Computed values

Calculations on Ti4Mo3Rh (Pmmm) with r2SCAN yield an atomic volume of 15.4 Å3/atom.
Calculations on monoclinic ZnN₆ (C2) with PBEsol yield a minimum optical phonon frequency ω_min at the Γ point (imaginary modes negative) of 54.28 1/cm, a direction-averaged optical dielectric constant of 3.071 and a polarization-averaged long-wavelength refractive index of 1.752.
Calculations on monoclinic Hf₂SSe₃ (C2/m) with OFR2 yield a theoretical band gap Eg of 0.69 eV. When Hf2SSe3 (alloy, P-3m1) is measured, the band gap is 1.35 eV (300 K, optical absorption edge).
With PBEsol, we obtain for monoclinic Sn₂GeSiO₈ (C2/m) an atomic volume of 10.3 Å3/atom.
Calculations on orthorhombic MgZnO₂ (Cmmm) with PBEsol (remark: without LO-TO splitting) yield a highest phonon wavenumber at q = 0 (without LO–TO splitting) of 590 1/cm.
Calculations on cubic TiRuIrAl (F4̄3m) with PET-OMat-S (machine-learned potential) yield a minimum optical phonon frequency ω_min at the Γ point (imaginary modes negative) of 202.0 1/cm.
With HSE06, we obtain for tetragonal AgCuIn₂Te₄ (I4̄) (pressure: 4 GPa) an atomic volume of 30.0 Å3/atom.
Calculations on orthorhombic InAlPSb (Pmc2₁) with PBEsol yield a K0 of 60 GPa.
With r2SCAN, we obtain for orthorhombic YGaAl₂N₄ (Pmm2) (uniaxially strained by +3.6% along [010]) a ΔE vs. the undeformed cell of 5.907 meV atom⁻¹ and a uniaxial stress (+ tensile, − compressive) of 4.006 GPa.
Calculations on WAg5 (R32) with PBEsol+SOC yield a density of states N(E) averaged over approximately EF ± 0.2 eV of 0.932 states/eV per atom.
Calculations on triclinic Na₂LiInBr₂Cl₄ (P1) (uniaxially strained by -1.6% along [100]) with r2SCAN yield a largest Br–ligand distance in the first coordination shell of 3.081 Å and a mean ε_trans of 0.450 %.
With r2SCAN, we obtain for MgInBr2Cl (P4/mmm) (+3% uniaxial strain along [110]) an atomic volume of 28.2 Å3/atom.
Calculations on monoclinic Sc₂O₂IBr (C2/m) with MACE-MPA-0+D3(BJ) (machine-learned potential) (remark: doubtful: the cell and its end members may not have kept one structure) yield a mixing energy relative to ScOI and ScOBr in the C2/m structure of 9.127 meV atom⁻¹.
Calculations on tetragonal CuGa₂AsTe₂ (I4̄m2) with HISS yield an atomic volume of 25.5 Å3/atom.
With PBEsol, we obtain for TiAgF6 (P-1) a minimum optical phonon frequency ω_min at the Γ point (imaginary modes negative) of 71.31 1/cm.
Calculations on tetragonal CoRh₂Ni (I4̄m2) (with the lattice vectors of CoRh₂Pt) with rMS-RPBEl yield a theoretical band gap Eg of 0.00 eV.
With r2SCAN, we obtain for trigonal PbCdSnTe₃ (P3m1) (remark: without LO-TO splitting) a highest phonon wavenumber at q = 0 (without LO–TO splitting) of 129 1/cm.
Calculations on tetragonal Ca₂CdSe₂F₂ (P4̄m2) with LDA yield a minimum optical phonon frequency ω_min at the Γ point (imaginary modes negative) of 61.60 1/cm.
With PET-OMat-S (machine-learned potential), we obtain for hexagonal LaCd₂ (P6/mmm) an atomic volume of 27.6 Å3/atom.
With r²SCAN+rVV10, we obtain for V5Mo (Cmmm) an atomic volume of 13.5 Å3/atom.
With LDA, we obtain for Sr4MgAg (P4/mmm) (on the lattice of Ca4MgAg) a density of states N(E) averaged over approximately EF ± 0.2 eV of 0.825 states/eV per atom.
With r2SCAN, we obtain for cubic HfPtCuIn (F4̄3m) a density of states N(E) averaged over approximately EF ± 0.2 eV of 0.338 states/eV per atom, an avg. Fermi velocity vF of 4.896 10⁵ m/s, a VRH shear modulus G of 41.27 GPa, an isotropic Young's modulus in the Voigt–Reuss–Hill (VRH) scheme of 114.3 GPa, a C11 of 184.0 GPa and a C12 of 154.6 GPa.
Calculations on cubic KTaF₆ (Fm3̄m) (with the lattice vectors of TlTaF₆) with r²SCAN0 yield a theoretical band gap Eg of 9.87 eV.
Calculations on trigonal TiMo₃Si₂C₆ (P3m1) (uniaxially strained by -1.5% along [0001]) with HISS+SOC yield a density of states N(E) averaged over approximately EF ± 0.4 eV of 0.281 states/eV per atom, a ΔE vs. the undeformed cell of 2.950 meV atom⁻¹ and a uniaxial stress (+ tensile, − compressive) of -5.433 GPa.